- Cd3AsSe4Br in P63mc, #186: r2SCAN+D4 ΔEf -0.61 eV atom⁻¹
- YRbCs2F6 in Fm-3m, #225: r²SCAN mass per unit volume 4.09 g/cc, E_coh 4.72 eV atom⁻¹
- MgLiF3 in Pna21, #33: r²SCAN ΔEf -3.53 eV atom⁻¹
- fresnoite-type V3Rb2O8: r2SCAN+U volume 17.1 Å³ per atom
- BiYTe3 in P3m1, #156, gap: HSE06, wavelength: 589, thickness: 500: r2SCAN with independent particles and HSE06's gap, at 589 nm 589 nm refractive index 4.53, optical anisotropy Δn (589 nm) 0.056
- MgCs2Br4 in P21/c, #14: HSEsol net magnetization 0.00 μB/atom
- Sr2CuSe2O6Cl2 in P21/c, #14: r²SCAN largest atomic magnetic moment 0.69 μ_B, saturation magnetisation μ_0M_s 0.00 T, ferromagnetic stabilization energy relative to the lowest competing magnetic order -12 meV per magnetic atom
- RuPuSr2O6 in I4/m, #87: r²SCAN ΔEf -2.68 eV atom⁻¹
- MnSbS in P21/c, no spin: PBE bulk modulus B0 113 GPa
- TcFeLaSrO6 in Pc, #7: r²SCAN largest atomic magnetic moment 3.82 μ_B, saturation magnetisation μ_0M_s 0.19 T, ferromagnetic stabilization energy relative to the lowest competing magnetic order -152.8 meV per magnetic atom
- KBaCuMn2S4 in Cmme: r²SCAN calculated bandgap energy 1.01 eV
- CmBO3 in P21/m, #11: r²SCAN volume 12.1 Å³ per atom
- Li6NIBr2 in C2/m, #12: r²SCAN ΔEf -1.16 eV atom⁻¹
- Al5Ti2Si in I-4m2, #119: r²SCAN calculated bandgap energy 0.00 eV
- Nb3Pb2CsO10 in P4/mmm, #123: PBE ΔEf -2.27 eV atom⁻¹
- Mn4ZnS5 in R3m, #160: r2SCAN+rVV10 mass per unit volume 3.58 g/cc, energy relative to the most stable decomposition products 7 meV atom⁻¹, E_coh 4.16 eV atom⁻¹
- Mg3PN in Imma, #74: r2SCAN+rVV10 ΔEf -0.93 eV atom⁻¹
- CrV2AsSe2 in Cmcm: r²SCAN largest atomic magnetic moment 2.89 μ_B, saturation magnetisation μ_0M_s 0.00 T, abs((N_↑ − N_↓)/(N_↑ + N_↓)) at EF 0.0 %, ferromagnetic stabilization energy relative to the lowest competing magnetic order -126 meV per magnetic atom
- HfYbO3 in Pnma, #62: r²SCAN ΔEf -3.61 eV atom⁻¹
- B2 CuSc in Pm-3m, #221, compare: mixture: RPBE GGA-RPBE atomic volume 17.91 Å³ per atom, ΔEf (RPBE) -0.279 eV atom⁻¹ [measured: volume 17.26 Å³/atom (diffraction)]
- Zr2BCl2 in P-3m1, #164: r2SCAN+rVV10 net magnetization 0.00 μB/atom
- CrAl2Se4 in I-4, #82: r²SCAN volume 25.4 Å³ per atom
- CsCl-type RhZr: PBE shear modulus μ 24.1 GPa
- HoNaF4 in P4/mmm, #123: r2SCAN+rVV10 shear modulus μ 42.3 GPa, modulus of elasticity 109 GPa